First-principles data

formula	space group	case	theory	remark	result	measured
rhombohedral TaBSe	R-3m	sheet, thickness of 2 layers	HSE06+D3(BJ)	-	theoretical bandgap 0.00 eV	-
tetragonal Al3TiN4	I4/mmm	neutral Al antisite on the Ti site, 40 atoms per supercell, pure elements as reference	DFT (LDA)	doubtful: it includes the strain energy of another functional's geometry	E_f 0.16 eV	-
hexagonal CrSi2	-	Ca-on-Cr substitution, 1 out of 9	DFT-r2SCAN	-	ΔE_sub 4.70 eV	-
hexagonal InAuTi4C2	P-6m2	-	DFT-r2SCAN	-	DOS within ~0.4 eV of EF 0.561 states/eV per atom	-
CsCl-type InYb	-	neutral interstitial He, 32 atoms per supercell, pure elements as reference	DFT-r2SCAN	-	E_f 1.69 eV	-
monoclinic ordered Hf1.5Zr1.5PAs	Cm	-	DFT (LDA)	doubtful: it includes the strain energy of another functional's geometry	formation energy per atom -0.96 eV atom⁻¹	-
tetragonal InCuNi2	I4/mmm	-	optB88-vdW	without LO-TO splitting	top zone-centre optical mode 236 cm^-1	-
orthorhombic K4Cs2I5Br	Amm2	-	r2SCAN+D4	-	V/N 48.2 Å³ per atom	-
Sr2MgNiIn6	P-3m1	-	DFT-PBEsol	-	V/N 25.6 Å³ per atom	-
triclinic PbY2Te4	P-1	neutral vacancy on the Te sublattice (4-fold site), 35 atoms per supercell, pure elements as reference	MACE-MPA-0+D3(BJ) (machine-learned potential)	-	E_f 2.82 eV	-
tetragonal Pt8Ti	I4/mmm	Au-on-Pt substitution (next to 11 Pt and 1 Ti), 4.17% Au doping	PBEsol+DMFT	-	largest screened d-shell local moment in the paramagnetic phase 0.037 μ_B; max. d-shell μ_inst 1.541 μ_B	-
tetragonal WNbO4	I41md	neutral vacancy on the Nb sublattice, cell size N_atoms = 36	DFT-HSE06	-	DOS within ~0.4 eV of EF 0.222 states/eV per atom	-
PdCuZnAl	P4mm	(110) surface, 6.4 Å film	HISS	doubtful	DOS within ~0.2 eV of EF 0.307 states/eV per atom	-
Cd4Hg2S3Se3	Pmm2	-	N12	-	theoretical maximum bandgap in the neighbourhood of the Fermi energy 0.344 eV; theoretical energy of the lowest unoccupied state relative to the highest occupied state 0.344 eV	-
orthorhombic Sn2InAg7Au2	Amm2	-	DFT-r2SCAN	-	DOS within ~0.4 eV of EF 0.298 states/eV per atom	-
hexagonal TlYSeTe	P-6m2	-	PET-OMAD-S (machine-learned potential)	-	V/N 30.3 Å³ per atom	-
triclinic SnTiZr2S2Se6	P1	-	r2SCAN+D3(BJ)	doubtful: it includes the strain energy of another functional's geometry	formation energy per atom -1.21 eV atom⁻¹	-
ZrAu	P4/mmm	Pt substituting for Au, 1 in 16	r2SCAN+SOC	-	DOS within ~0.4 eV of EF 0.962 states/eV per atom	-
rhombohedral DyOF	R-3m	-	DFT-HSE06	doubtful: the run may have ended in a false, metastable or unconverged electronic or spin state	DOS within ~0.2 eV of EF 1.073 states/eV per atom; degree of spin polarisation around EF -100 %	-
(1 0 0)-oriented tetragonal Ba4As2O surface	I4mm	10.1 Å thick	MACE-MPA-0 (machine-learned potential)	-	surface energy 0.35 J/m^2	-
BaCa2Mg2Sn2	R-3m	-	DFT-PBEsol	-	lowest zone-center optical phonon frequency (negative if imaginary) 66.52 cm^-1	-
rhombohedral NbTi3C2N2	R3m	S-on-C substitution (next to 6 Ti), 1 out of 8	DFT-r2SCAN	-	DOS within ~0.4 eV of EF 0.356 states/eV per atom	-
tetradymite-type Sb2SeTe2	R-3m	-	HISS	-	theoretical maximum bandgap in the neighbourhood of the Fermi energy 0.546 eV; theoretical energy of the lowest unoccupied state relative to the highest occupied state 0.546 eV	band gap 0.34 eV (296 K, optical transmission)
tetragonal ordered Ba0.25Sr0.75RhCoSn2	I4mm	-	DFT-HSE06	-	V/N 21.1 Å³ per atom	-